{"compound": "BaCa3Se4", "space_group": "Cmmm", "method": "r2SCAN meta-GGA", "density [g/cm³]": 4.132, "mean distance to the nearest neighbour [Å]": 3.010, "lattice constant a [Å]": 8.685, "lattice constant b [Å]": 12.26, "lattice constant c [Å]": 4.328, "mean distance from the Se site to its 6 nearest neighbours [Å]": 3.067}
{"compound": "Nb3CuAu2Zn6", "space_group": "No. 65", "system": "uniaxial strain ∥ [010]: -3.6%", "method": "HSE06 hybrid DFT", "volume [Å³/atom]": 15.4}
{"compound": "MoNi2", "space_group": "No. 227", "method": "HSE06 hybrid DFT", "remark": "doubtful: a missing or small moment may come from starting with too little spin, or none", "volume [Å³/atom]": 11.8}
{"compound": "NaGaIn2F6", "space_group": "No. 166", "method": "r2SCAN+SOC", "mean electron mass [m_e]": 0.47}
{"compound": "Mn2CoSi", "space_group": "F-43m", "system": "on the lattice of Mn2RuSi", "method": "DFT (PBEsol)", "remark": "doubtful", "density of states within about 0.2 eV of the Fermi level [states/eV per atom]": 0.791, "mean Fermi velocity [10⁵ m/s]": 1.317, "spin polarisation near the Fermi level [%]": 98.23, "largest spin moment on one atom [μB]": 2.731}
{"compound": "Cu2CdSiS4", "space_group": "No. 7", "method": "DFT (PBEsol)", "volume [Å³/atom]": 18.7, "expt.": "Cu2CdSiS4 (Pmn21): volume = 19.24 Å³/atom (diffraction)"}
{"compound": "wurtzite InN", "space_group": "P63mc", "method": "rev-vdW-DF2", "lowest optical phonon at the zone centre (negative if imaginary) [cm⁻¹]": 79.63}
{"compound": "Ni3Si", "space_group": "Pm-3m", "method": "r2SCAN+rVV10", "volume [Å³/atom]": 10.3}
{"compound": "ZrNbC", "space_group": "P-62m", "method": "PET-OMat-S (machine-learned potential)", "volume [Å³/atom]": 14.4}
{"compound": "BiTeS", "space_group": "P1", "method": "HISS+SOC", "calculated band gap [eV]": 0.33}
{"compound": "AlPd2Ga", "space_group": "Cmcm", "system": "on the lattice of MgPd2Ga", "method": "HSEsol", "density of states within about 0.2 eV of the Fermi level [states/eV per atom]": 0.254}
{"compound": "Co2PbGe2", "space_group": "No. 164", "method": "HISS", "lowest optical phonon at the zone centre (negative if imaginary) [cm⁻¹]": 40.79}
{"compound": "Hf4GeC2P", "space_group": "No. 187", "method": "HSE06 hybrid DFT", "calculated band gap [eV]": 0.00}
{"compound": "KIrS2", "space_group": "P-3m1", "method": "r2SCAN meta-GGA", "hole mass (harmonic mean over directions) [m_e]": 0.956}
{"compound": "Tl2SBr5Cl", "space_group": "I4mm", "method": "HSE06 hybrid DFT", "highest zone-centre vibration of the computed cell [cm⁻¹]": 309.4}
{"compound": "MgSrPdAg", "space_group": "No. 160", "method": "r2SCAN meta-GGA", "density [g/cm³]": 5.499, "mean distance to the nearest neighbour [Å]": 2.827, "lattice constant a [Å]": 4.620, "lattice constant c [Å]": 15.98, "mean distance from the Sr site to its 14 nearest neighbours [Å]": 3.537}